Calculated properties

We ran r²SCAN+U+rVV10 on Cs$_{2}$NaVCl$_{6}$ (space group Fm$\bar{3}$m) (remark: without LO-TO splitting) and found that its ω$_{max}$(Γ) is 304 1/cm.
When Ca(HSeO$_{3}$)$_{2}$·H$_{2}$O (space group P$\bar{1}$) is calculated with r²SCAN (remark: without LO-TO splitting), the ω$_{max}$(Γ) is 3472 1/cm.
We ran r²SCAN on KCu$_{2}$(SO$_{4}$)$_{2}$(OH)$_{2}$ (space group C2/m) (remark: without LO-TO splitting) and found that its ω$_{max}$(Γ) is 3618 1/cm.
When calcite-type NaNO$_{3}$ is calculated with r²SCAN (remark: without LO-TO splitting), the ω$_{max}$(Γ) is 1409 1/cm. In experiments on NaNO3 (R-3c), the highest zone-centre phonon is 1384 cm⁻¹ (powder, film, micro-Raman).